First-principles data

CdZnAsI (R3m)
functional: PBE+D3(BJ)
lowest zone-center optical phonon frequency (negative if imaginary): 36.02 cm^-1

Mo3ReS7Te (Cm), +0.75% biaxial strain in the (100) plane
functional: PBE+D3(BJ)
density of states N(E) averaged over approximately E$_F$ ± 0.4 eV: 0.239 states/eV per atom
energy relative to the unstrained structure: 1.313 meV atom⁻¹
direction-averaged in-plane stress σ$_{ip}$ (positive for tension): 1.583 GPa

zirconium monogermanide (Cmcm, no. 63)
functional: PBEsol
density of states N(E) averaged over approximately E$_F$ ± 0.2 eV: 0.359 states/eV per atom

TaWC (P3m1, no. 156)
functional: PBEsol
mean atomic volume: 12.9 Å³/atom

TiGe (F$\bar{4}$3m, no. 216)
functional: PET-OMAD-S (machine-learned potential)
remark: without LO-TO splitting
highest phonon wavenumber at q = 0 (without LO–TO splitting): 258 cm^-1

Cs$_2$AuInBr$_6$ (I4/mmm, no. 139)
functional: AM05
remark: doubtful: it includes the strain energy of another functional's geometry
formation energy per atom: -1.10 eV atom⁻¹

Ga3AlO6 (Cm)
functional: PBE+SOC
average electron effective mass: 0.26 m₀

SnS2, sheet, +4.5% biaxial strain in its plane
functional: rSCAN
average electron effective mass: 0.42 m₀

Cr4N3 (I4/mmm)
functional: PET-OMat-S (machine-learned potential)
bulk elastic modulus: 158 GPa

hieratite (KSF), -1.6% uniaxial strain along [001]
functional: HSE06@PBE
theoretical minimum direct band gap: 9.465 eV
experiment: unstrained K2SiF6 (Fm-3m): optical gap 9.6 eV (powder, 7.3 K, exciton peak in synchrotron VUV luminescence excitation spectrum)

VSi$_5$C$_6$ (P$\bar{4}$m2, no. 115), at 5 GPa
functional: GFN1-xTB (tight binding)
theoretical band gap: 0.00 eV

NbSiC$_2$ (P6$_3$mc, no. 186)
functional: PBEsol
formation energy per atom: 0.14 eV atom⁻¹

AgAl$_3$ (Cmmm, no. 65)
functional: PBEsol
lattice parameter a: 5.674 angstrom
lattice parameter b: 7.998 angstrom
unit-cell parameter c: 2.868 angstrom
ρ: 4.818 g cm⁻³
mean nearest-neighbour (NN) spacing: 2.837 angstrom
min. Al–1NN distance: 2.837 angstrom

WMoS4, sheet
functional: LDA
formation energy per atom: -1.08 eV atom⁻¹

MgZnF$_4$ (I4$_1$/amd, no. 141)
functional: rev-vdW-DF2
remark: doubtful
direction-averaged hole mass m$_h$ (harmonic mean): 2.442 m₀

beta-dimagnesium silicide
functional: SevenNet-0 (machine-learned potential)
formation energy per atom: -0.11 eV atom⁻¹
experiment: formation enthalpy -63.59 kJ/mol (cubic)

KSc$_2$AgO$_4$ (C2/m, no. 12), -3% uniaxial strain along [100]
functional: LDA
theoretical band gap: 2.02 eV

InAlP2 (P-4m2), -0.8% biaxial strain in the (001) plane
functional: LDA
energy relative to the unstrained structure: 0.987 meV atom⁻¹
direction-averaged in-plane stress σ$_{ip}$ (positive for tension): -0.900 GPa

Ti$_2$TaW$_3$Al$_{10}$ (P4mm, no. 99)
functional: LDA
density of states N(E) averaged over approximately E$_F$ ± 0.4 eV: 0.509 states/eV per atom

TaMo2CrN4 (P-6m2)
functional: MACE-MPA-0 (machine-learned potential)
formation energy per atom: -0.54 eV atom⁻¹

Li$_4$NiHg$_2$Sn (R3m, no. 160), +1.6% uniaxial strain along [0001]
functional: r2SCAN
mean atomic volume: 16.6 Å³/atom

GaBP$_2$ (P$\bar{4}$m2, no. 115)
functional: PBEsol
ρ: 3.823 g cm⁻³
mean nearest-neighbour (NN) spacing: 2.103 angstrom
lattice parameter a: 3.472 angstrom
unit-cell parameter c: 5.134 angstrom
mean distance between the gallium site and the 4 closest atoms: 2.291 angstrom

Ga$_5$P$_2$As$_2$Sb (Cm, no. 8), -1% biaxial strain in the (001) plane
functional: PBEsol
first-shell P bond distance (max.): 2.384 angstrom
strain perpendicular to the (001) plane: 0.734 %

InGaP$_2$ (P3m1, no. 156)
functional: PBEsol
formation energy per atom: -0.26 eV atom⁻¹

HfTeO$_4$ (Cmmm, no. 65)
functional: r2SCAN
theoretical band gap: 1.56 eV

VRhAs (Pnma)
functional: PBE
magnetic moment per atom: 0.00 Bohr magnetons per atom

GST-124 (R$\bar{3}$m, no. 166), +1% biaxial strain in the (0001) plane, other dimensions held
functional: PBEsol
mean nearest-neighbour (NN) spacing: 2.998 angstrom
min. Te–1NN distance: 2.954 angstrom
first-shell Te bond distance (max.): 3.266 angstrom

Cd$_2$Zn$_2$S$_3$Se (R3m, no. 160)
functional: SevenNet-0+D3(BJ) (machine-learned potential)
G$_H$: 17.31 GPa
Young's modulus E in the Hill approximation: 47.60 GPa
elastic stiffness coefficient c$_{11}$: 89.76 GPa
elastic stiffness coefficient c$_{12}$: 48.24 GPa
elastic stiffness coefficient c$_{13}$: 46.49 GPa
elastic stiffness coefficient c$_{33}$: 111.3 GPa

α-hexaboron monoxide, -1.6% uniaxial strain along [1-100]
functional: PBEsol
lowest zone-center optical phonon frequency (negative if imaginary): 370.7 cm^-1
relative permittivity ε$_r$ (electronic contribution, averaged over directions): 5.830
static refractive index n(0) averaged over directions: 2.414

V$_2$Sn$_2$S$_7$Se (P3m1, no. 156)
functional: r2SCAN
theoretical band gap: 0.00 eV

InTe (Fm-3m)
functional: PBE
lattice parameter a: 6.285 angstrom
ρ: 6.484 g cm⁻³
mean nearest-neighbour (NN) spacing: 3.143 angstrom
experiment: a = 6.16 Å (NaCl type, made at high pressure and temperature); InTe (tetragonal, I4/mcm): density 6.29 g/cm³

A15 vanadium-gallium, -1% biaxial strain in the (001) plane
functional: PBE
mean atomic volume: 13.6 Å³/atom